Calculated properties

[HSE06@PBE] CaF2 in Fm-3m, (111) surface, 12.6 Å film: computed smallest direct gap = 8.995 eV [experiment: bulk CaF2 (fluorite, Fm-3m): smallest direct gap = 11.7 eV (single crystal, Γ15-Γ1 interband transition, above exciton peak, reflection spectra)]
[DFT-LDA] SnBiSbTe₄ in P2₁/m, nanosheet, 1 layer thick: computed smallest direct gap = 0.872 eV
[hybrid DFT (HSE06)] InTaS₂Se₂ in Pm, nanosheet, 2-layer: computed smallest direct gap = 0.630 eV
[rev-vdW-DF2] 2H-SnS₂, nanosheet, 5-layer: computed smallest direct gap = 1.603 eV [experiment: bulk SnS2 (CdI2 type (C6), P-3m1): smallest direct gap = 2.88 eV (direct transition, optical absorption)]
[hybrid DFT (HSE06)] α-cristobalite SiO₂ (001), 8.8 Å thin film: computed smallest direct gap = 5.419 eV [experiment: bulk SiO2 (P42/mnm): optical gap = 8.75 eV (single crystal, 290 K, optical absorption threshold)]
[DFT (PBEsol)] AuAlC₂N₄ (010) in C2/m, 4.8 Å thin film: computed smallest direct gap = 2.526 eV
[DFT (r2SCAN)] ordered AlSb₀.₅P₀.₅ (112̄0) in R3m, 8.2 Å thin film: computed smallest direct gap = 1.457 eV
[HSEsol] Ge₂PBr in Pmn2₁, nanosheet, 2-layer: computed smallest direct gap = 1.691 eV
[PBE0@PBE] HfSnO₄ (010) in P2₁/m, 7.0 Å thin film: computed smallest direct gap = 5.325 eV
[DFT (PBEsol)] TiO2 in P3221: computed smallest direct gap = 3.473 eV [experiment: TiO2 (anatase, I41/amd): smallest direct gap = 3.98 eV (experiment quoted from earlier work)]
[HSE06@PBE] GeSi₅ (112̄0) in P3m1, 3.9 Å film with H-terminated surfaces: computed smallest direct gap = 2.846 eV
[SCAN] PbSn₄Te₅ in I4/mmm: computed smallest direct gap = 0.204 eV
[DFT (PBEsol)] MgSiN₂ (112̄0) in R3m, 4.6 Å thin film: computed smallest direct gap = 1.420 eV [experiment: MgSiN2 (Pna21): smallest direct gap = 6.35 eV (film, optical transmittance)]
[revPBE] ordered Sc₀.₈In₀.₂N in I4/mmm: computed smallest direct gap = 0.271 eV
[HSE06@PBE] ordered Ge₀.₅Si₀.₅O₂ in C2: computed smallest direct gap = 6.562 eV
[DFT (PBEsol)] Li4NH, (001) film, about 10 Å thick: computed smallest direct gap = 1.242 eV
[RPBE] In₂O₃, (0001)-oriented film, roughly 10 angstroms thick: computed smallest direct gap = 1.425 eV
[HSE06@PBE] ordered GaP₀.₅As₀.₂₅Sb₀.₂₅ in Cm: computed smallest direct gap = 0.971 eV
[DFT-LDA] V₂O₅ (010) in Pmmn, 17.4 Å thin film: computed smallest direct gap = 1.061 eV [experiment: bulk V2O5 (Pmmn): smallest direct gap = 2.3 eV (powder, diffuse reflectance)]
[DFT (PBEsol)] KHS (010) in P2₁/m, 12.2 Å thin film: computed smallest direct gap = 3.139 eV
[DFT (PBE)] ordered Cd₀.₅Hg₀.₅S, (112̄0)-oriented film, approximately 8 Å thick, {110} in cubic notation, with tellurium replacing the outermost sulfur: computed smallest direct gap = 0.715 eV
[HSE06@PBE] high-temperature clinoenstatite (MgSiO3) in C2/c, (001) surface, 4.9 Å film: computed smallest direct gap = 5.131 eV [experiment: bulk MgSiO3 (enstatite, Pbca): band gap = 8.8 eV (300 K, normal-incidence specular reflectance)]
[hybrid DFT (HSE06)] ordered Sn₀.₅Ge₀.₅O₂ (001) in P4̄2₁m, 6.1 Å thin film: computed smallest direct gap = 3.100 eV
[DFT (PBE)] GaAl₂P₃ (112̄0) in P3m1, 3.9 Å thin film: computed smallest direct gap = 2.223 eV